Crystal & Symmetry & Case & Theory & Remark & Result & experiment \\
\hline
BAl$_{4}$PSb$_{4}$ & R3m & - & GGA-PBEsol & - & min. optical phonon freq. at Γ (imag. as negative) 36.60 1/cm & - \\
RbSbTe$_{2}$ & R-3m & - & GGA-PBEsol & - & Voigt–Reuss–Hill shear modulus 15.79 GPa; VRH Young's modulus 39.98 GPa; C$_{11}$ 51.33 GPa; C$_{12}$ 13.48 GPa; C$_{13}$ 19.70 GPa & - \\
GaAlNa$_{2}$S$_{4}$ & I-4 & - & GGA-PBEsol & - & harmonic mean of the directional hole effective masses 0.690 m_e; C$_{11}$ 81.64 GPa; C$_{12}$ 29.69 GPa; C$_{13}$ 32.04 GPa; C$_{33}$ 29.94 GPa & - \\
Al$_{4}$Ti$_{2}$Sc & I4/mmm & - & PET-OMAD-S (machine-learned potential) & - & min. optical phonon freq. at Γ (imag. as negative) 136.4 1/cm & - \\
CSi$_{7}$ & Pmm2 & - & GGA-PBEsol & - & Voigt–Reuss–Hill shear modulus 68.58 GPa; VRH Young's modulus 169.3 GPa; ν$_{VRH}$ 0.234; calculated Vickers hardness (empirical relation) 10.36 GPa; polycrystalline longitudinal sound velocity 8.846 km/s; aggregate shear-wave velocity V$_{S}$ 5.211 km/s & - \\
VGe$_{2}$W$_{3}$ & P4/mmm & - & AM05 & - & volume 14.7 A^3/atom & - \\
MgPb$_{2}$S$_{3}$ & P-3m1 & - & GGA-PBEsol & - & min. optical phonon freq. at Γ (imag. as negative) 49.58 1/cm & - \\
NbSi$_{2}$ & Cmcm & (001) biaxial strain, ε$_{∥}$ = +2.4%, ε$_{⊥}$ = 0 & rVV10 & - & DOS within ~0.2 eV of E$_{F}$ 0.460 states/eV per atom; elastic strain energy 16.90 meV per atom; average in-plane stress (tensile positive) 6.908 GPa & - \\
TlCaSbBr$_{3}$Cl$_{3}$ & P1 & - & r²SCAN+SOC & - & harmonic mean of the directional hole effective masses 1.613 m_e; ΔE$_{mix}$ vs. P312 CaTlSbCl$_{6}$ and P312 CaTlSbBr$_{6}$ -0.809 meV per atom & - \\
Bi$_{2}$Se$_{3}$ & R-3c & with the lattice vectors of Bi$_{2}$S$_{3}$ & HSE & - & theoretical E$_{g}$ (direct) 1.249 eV & unstrained Bi2Se3 (quintuple-layer structure, R-3m): band gap = 0.3 eV (ARPES) \\
CuFrS & Cmcm & - & rMS-RPBEl & - & theoretical E$_{g}$ (direct) 1.822 eV & - \\
TiPd7 & I4/mmm & +2.4% biaxial strain in the (100) plane & PET-OMAD-S (machine-learned potential) & - & volume 14.7 A^3/atom & - \\
CaSe$_{3}$ & Pc & with the lattice vectors of BaSe$_{3}$ & r²SCAN & doubtful: it relaxed to a cell whose proportions differ from the given one's by over 8% & min. optical phonon freq. at Γ (imag. as negative) 30.46 1/cm & - \\
CaLu2SnO6 & R3 & - & MGGAC & - & electron effective mass 0.42 m_e & - \\
PbSe & R-3m & - & r²SCAN+rVV10 & - & volume 31.7 A^3/atom & PbSe (Fm-3m): volume = 28.67 Å³/atom (298 K, diffraction) \\
Pd$_{5}$LaP & P4/mmm & - & GGA-PBEsol & - & C$_{33}$ 219.3 GPa; C$_{44}$ 24.01 GPa; ν$_{VRH}$ 0.388; polycrystalline longitudinal sound velocity 4.443 km/s; aggregate shear-wave velocity V$_{S}$ 1.900 km/s; elastic-constant Debye temperature T$_{D}$ 250.5 K & - \\